DFT results

MACE-MPA-0 (machine-learned potential) run on BaSr2ZrAl2O9 [P-3m1] finished: volume = 13 Å³/atom
optB88-vdW run on Pb2TeCl2 [R-3m] finished: volume = 33 Å³/atom
r2SCAN run on GePb8C [R3m] finished: volume = 35 Å³/atom
HSE06 run on ordered Cd0.75Zn0.25Te [Amm2], +1.5% uniaxial strain parallel to [100] finished: volume = 34 Å³/atom
MS0 run on Sc2FeRu [P4/mmm] finished: volume = 16 Å³/atom
HSE06 run on Ti7TaC4 [R3m] finished: volume = 13 Å³/atom
r2SCAN run on InAl4AsSb4 [R3m], +0.75% uniaxial strain along [11-20] finished: volume = 29 Å³/atom
HSEsol run on TaNbCo6Al4 [I4/mmm], -2.25% biaxial strain in the (001) plane finished: volume = 11 Å³/atom
HISS+SOC run on HfRu2B2 [I4/mmm], at p = 12 GPa finished: volume = 11 Å³/atom
r2SCAN run on Li2B [R-3m] finished: volume = 15 Å³/atom
LDA run on ZrTi2Se6 [P-3m1], -3.6% uniaxial strain parallel to [1-100] finished: volume = 21 Å³/atom
PBEsol run on K2HfF4BrCl [Cm], at p = 1.5 GPa finished: volume = 20 Å³/atom
HISS run on Na3LuBrCl5 [P1] finished: volume = 27 Å³/atom
MS-PBEl run on YTiN2 [R-3m] finished: volume = 12 Å³/atom
r²SCAN+D3(BJ) run on LiO2Cl [Cmcm] finished: volume = 14 Å³/atom; vs experimental value: LiO2Cl (P42/ncm): volume 14.35 Å³/atom (293 K, diffraction)
r2SCAN run on Ta4W3 [I4/mmm] finished: volume = 17 Å³/atom
PET-MAD-S 1.6 (machine-learned potential) run on Ca2Ag3 [P-3m1] finished: volume = 27 Å³/atom
HSE06+D3(BJ) run on TaNbCSe2 [C2/m] finished: volume = 16 Å³/atom
LDA run on TiPt2Ni [I-4m2] finished: volume = 14 Å³/atom
r2SCAN run on Ti3Fe2Pd [P4/mmm] finished: volume = 14 Å³/atom
PET-OMat-S (machine-learned potential) run on B11 TiAu [P4/nmm] finished: volume = 17 Å³/atom; vs experimental value: TiAu (Pm-3m): volume 17.23 Å³/atom (diffraction)
SOGGA run on ZrMoRu [I4mm] finished: volume = 16 Å³/atom
PBEsol run on TaNbAsP [Cm] finished: volume = 16 Å³/atom
MACE-MPA-0 (machine-learned potential) run on In5N2As3 [Imm2] finished: volume = 23 Å³/atom